Simulation summary

crystal & space group & system & lab value & method & remark & result \\
\hline
BiSb5Se3Te6 & Cm & sheet, 1 layer & - & LDA & - & ionization potential 5.25 eV \\
orthorhombic CuAlAsBr & I2$_{1}$2$_{1}$2$_{1}$, #24 & Al-site Pb, under -1.6% of biaxial strain in the (001) plane (on the ordered crystal's own axes), 12.5% Pb & - & PBE & doubtful & net spin moment of the cell 0.133 μB; largest spin moment on one atom 0.047 μB \\
tetragonal Sn$_{3}$Si & P-4m2, #115 & - & - & GFN1-xTB (tight binding) & - & volume 30.6 Å³ per atom \\
tetragonal TiNbCo$_{6}$ & P4/mmm, #123 & - & - & r2SCAN & - & density of states within about 0.4 eV of the Fermi level 1.019 states/eV per atom \\
orthorhombic HfZrTiN$_{3}$(010) & Imm2, #44 & 6.7 Å film & - & PBEsol & - & surface energy 1.56 J/m² \\
BaNaP6 & Cm & Hf substituting for Na, 1 in 4 & - & r2SCAN & - & density of states within about 0.4 eV of the Fermi level 0.135 states/eV per atom \\
rhombohedral Sc$_{2}$InGaO$_{6}$ & R3, #146 & neutral Ga-on-In antisite, 40-atom cell & - & PBEsol & - & calculated widest gap near the Fermi level 3.220 eV; calculated gap between filled and empty levels 3.220 eV \\
tetragonal Zr$_{2}$TaC$_{2}$N(001) & I4/mmm, #139 & 13.7 Å film & - & r2SCAN & - & density of states within about 0.2 eV of the Fermi level 0.328 states/eV per atom \\
ilmenite-type sodium niobium oxide & R-3, #148 & - & NaNbO3 (Pbcm): smallest direct gap = 4.45 eV (295 K, spectroscopic ellipsometry) & HSE03 & - & calculated smallest direct gap 5.349 eV \\
monoclinic WMoTe$_{2}$Se$_{2}$ & Pm, #6 & - & - & r2SCAN+D3(BJ) & - & volume 23.1 Å³ per atom \\
WP & P-6m2 & - & - & PBE & - & density of states within about 0.4 eV of the Fermi level 0.390 states/eV per atom \\
cubic Ti$_{4}$FeCo$_{3}$ & Im-3m, #229 & - & - & PBEsol & - & density of states within about 0.4 eV of the Fermi level 0.923 states/eV per atom; spin polarisation near the Fermi level 21.24 %; largest spin moment on one atom 0.682 μB; energy of mixing from TiFe and TiCo in the Pm-3m structure 2.728 meV/atom \\
L11 NiCu(10-10) & R-3m, #166 & 5.7 Å film & - & RPBE & - & net moment 0.17 μB per atom \\
dhcp aluminium(0001) & - & 4.7 Å film & Al (Fm-3m): work function = 4.25 eV (approximate value) & PW91 & - & work function 4.19 eV \\
monoclinic Ti$_{2}$TaGe$_{3}$ & P2/c, #13 & - & - & PBEsol & - & density 8.425 g/cm³; mean distance to the nearest neighbour 2.637 Å; lattice constant a 5.132 Å; lattice constant b 8.468 Å; lattice constant c 5.097 Å; β of the conventional cell 118.4 ° \\
orthorhombic HfVO$_{4}$(010) & Cmmm, #65 & 10.0 Å film & - & PBE & - & surface energy 0.62 J/m² \\
KO$_{3}$Cl phase II(11-20) & R3m, #160 & 5.7 Å film & bulk KO3Cl (P21/m): band gap = 8.0 eV (reflection and photoemission yield spectra) & HSE06@PBE & - & calculated smallest direct gap 7.132 eV \\
FeCo2Pd & P4mm & - & - & PBE & - & lattice constant a 2.636 Å; lattice constant c 7.119 Å; density 9.407 g/cm³; mean distance to the nearest neighbour 2.502 Å; shortest distance between two atoms 2.424 Å \\
rhombohedral WMoS$_{4}$ & R3m, #160 & neutral O interstitial defect, 24-atom cell & - & PBE+D3(BJ) & - & largest shift of a host atom 0.456 Å \\
3C-carborundum & F-43m, #216 & C-site P, 1 in 16 & - & PBEsol & - & lattice constant a 4.408 Å; mean distance from the doped site to its 4 nearest neighbours 2.170 Å; change in volume per atom 3.434 % \\
orthorhombic PtGa$_{4}$(110) & Ccce, #68 & 5.0 Å film & - & PET-OMat-S (machine-learned potential) & - & surface energy 0.54 J/m² \\
θ-aluminium oxide(100) & - & 5.7 Å film & Al2O3 (phase not stated): mean surface energy = 0.9 J/m² & PBEsol & - & surface energy 0.71 J/m² \\
trigonal WSSe & P3m1, #156 & - & - & MS2 & doubtful & mean electron mass 0.70 electron masses \\
AuAg & R-3m & (10-10) surface, 4.2 Å film & - & PBEsol & - & work function 4.80 eV \\
monoclinic YSc$_{3}$AlN$_{5}$ & Cm, #8 & neutral vacancy on the N sublattice (next to 4 Sc and 2 Y), 50-atom cell & - & r2SCAN & - & calculated widest gap near the Fermi level 0.861 eV; calculated gap between filled and empty levels 0.000 eV \\
rock-salt silver(I) chloride(001) & - & 11.2 Å film & - & PBE & - & mean distance to the nearest neighbour 2.771 Å; distance between the film's outermost nuclei 8.558 Å; shortest distance between two atoms 2.744 Å \\
Co3NiAl4 & Im-3m & - & - & MEAM (force field) & - & elastic Debye temperature 474.2 K \\
ZrWN2 & P-6 & - & - & LDA & - & density of states within about 0.4 eV of the Fermi level 0.166 states/eV per atom \\
Sn2GeSeTe2 & P3m1 & (11-20) surface, 8.7 Å film & - & HSE06 & - & calculated band gap 1.11 eV \\
tetragonal Mg$_{3}$MnTe$_{4}$ & P-4m2, #115 & neutral vacancy on the Te sublattice (next to 4 Mg), 32-atom cell & - & LDA & - & net spin moment of the cell 0.000 μB; largest spin moment on one atom 4.447 μB \\
CoNi2Cu2 & I4/mmm & - & - & EAM (force field) & - & shear modulus (Hill average) 72.59 GPa; Young's modulus (Hill average) 188.3 GPa; elastic constant C11 279.1 GPa; elastic constant C12 61.83 GPa; elastic constant C13 125.8 GPa; elastic constant C33 205.1 GPa \\
Pb5S4Se & R-3m & - & - & MACE-MPA-0 (machine-learned potential) & without LO-TO splitting & top optical phonon 251 cm⁻¹ \\